DFT results

r2SCAN run on SiSn (F-43m) finished: atomic volume = 27 Å³/atom
r2SCAN run on cubic CaSiS₃ (Pm3̄m) finished: atomic volume = 19 Å³/atom
PBEsol run on rhombohedral Sc₂MnZrO₆ (R3) finished: atomic volume = 12 Å³/atom
rVV10 run on monoclinic PtNb₂S₄Se₂ (C2/m), biaxial ε∥ = -2.4%, (010) plane finished: atomic volume = 20 Å³/atom
PBEsol run on orthorhombic HfRuGe (Pnma), biaxial ε∥ = -0.5%, (100) plane finished: atomic volume = 16 Å³/atom
PET-OMat-S+D3(BJ) (machine-learned potential) run on rhombohedral Ga₄AlAsN₆ (R3) finished: atomic volume = 12 Å³/atom
PET-OMat-S (machine-learned potential) run on Rb2TiBrCl5 (I4mm), +2.25% uniaxial strain along [110] finished: atomic volume = 31 Å³/atom
rev-vdW-DF2 run on monoclinic AsS (C2/c), at p = 3 GPa finished: atomic volume = 21 Å³/atom [observed: AsS (C2/c) at ambient pressure: volume 25.21 Å³/atom (diffraction)]
rev-vdW-DF2 run on alpha-CO (P2₁3), uniaxially strained by -1.2% along [001] finished: atomic volume = 21 Å³/atom
PBEsol run on Hg2Zn3S4Se (I-4m2) finished: atomic volume = 22 Å³/atom
PET-MAD-S 1.6 (machine-learned potential) run on TaC (P63/mmc), started as NiAs type finished: atomic volume = 12 Å³/atom [observed: TaC (Fm-3m): volume 11.04 Å³/atom (diffraction)]
r2SCAN run on tetragonal NbMn₃Pd₁₂ (P4/mmm) finished: atomic volume = 15 Å³/atom
PET-OMat-S (machine-learned potential) run on Nb3CoNi2Si3 (P3m1), -1% biaxial strain in the (0001) plane finished: atomic volume = 15 Å³/atom
N12 run on MgCd3O4 (Cmmm), Imma order finished: atomic volume = 12 Å³/atom
r2SCAN run on orthorhombic ZrNb₃Si₂ (Fmm2), biaxial ε∥ = +1%, (010) plane finished: atomic volume = 17 Å³/atom
PET-MAD-S 1.6 (machine-learned potential) run on Ti3AlC2 (P63/mmc) finished: atomic volume = 13 Å³/atom
SevenNet-0 (machine-learned potential) run on rhombohedral Nb₅CN₄ (R3̄m), at p = 15 GPa finished: atomic volume = 11 Å³/atom
SevenNet-0 (machine-learned potential) run on orthorhombic Ti₃Pt₃GeSi₂ (Imm2) finished: atomic volume = 17 Å³/atom
AM05 run on monoclinic Ge₂TeS₃ (C2), uniaxially strained by +1% along [010] finished: atomic volume = 28 Å³/atom
PBEsol run on CsMnFeCl6 (P-31c) (remark: not the ground state) finished: atomic volume = 30 Å³/atom
PBEsol run on monoclinic AuHgF₅ (C2/m) finished: atomic volume = 17 Å³/atom
PBEsol run on vacancy-ordered double perovskite Rb₂SnCl₆ finished: atomic volume = 28 Å³/atom [observed: volume 28.94 Å³/atom (diffraction)]
EAM (force field) run on tetragonal Ti₅Co₄Al (P4/mmm), biaxial ε∥ = -2%, (110) plane (remark: doubtful: it relaxed to a cell whose proportions differ from the given one's by over 8%) finished: atomic volume = 15 Å³/atom
r2SCAN run on rhombohedral Pb₅SnZnSe₇ (R3m), at p = 6 GPa finished: atomic volume = 25 Å³/atom
MS1 run on hexagonal Zr₃O (P6₃22) finished: atomic volume = 18 Å³/atom [observed: Zr3O (R-3c): volume 17.83 Å³/atom (diffraction)]
optPBE-vdW run on Hf2TaMn3 (R-3m) finished: atomic volume = 16 Å³/atom
MACE-MPA-0 (machine-learned potential) run on CdHg2SSe2 (Imm2) finished: atomic volume = 29 Å³/atom
BEEF-vdW run on tetragonal Cu₉In₂Ge (P4/mmm), biaxial ε∥ = -1%, (110) plane finished: atomic volume = 14 Å³/atom
PBEsol run on rhombohedral Hf₂Mn₃Fe (R3̄m) finished: atomic volume = 14 Å³/atom
SevenNet-l3i5 (machine-learned potential) run on orthorhombic TaMoMn (Imma) finished: atomic volume = 15 Å³/atom
PET-OMAD-S (machine-learned potential) run on MgAl10O16 (R3m), +1.6% uniaxial strain along [1-100] finished: atomic volume = 9 Å³/atom
PBEsol run on wurtzite ZnTe (P63mc), -3% biaxial strain in the (11-20) plane finished: atomic volume = 27 Å³/atom [observed: unstrained ZnTe (P63mc): volume 27.59 Å³/atom (diffraction)]